Calculated properties

rhombohedral Sb (R-3m), +2% biaxial strain in the (0001) plane, other dimensions held; SevenNet-0 (machine-learned potential) (remark: without LO-TO splitting); highest-frequency Γ mode without LO–TO splitting: 131 cm^-1 [observed: unstrained Sb (A7 (Sb-I), R-3m): highest zone-centre phonon 149.8 cm⁻¹ (300 K, Raman spectroscopy)]
orthorhombic silicon disulfide, +2.4% biaxial strain in the (100) plane; LDA; computed VBM–CBM gap: 2.33 eV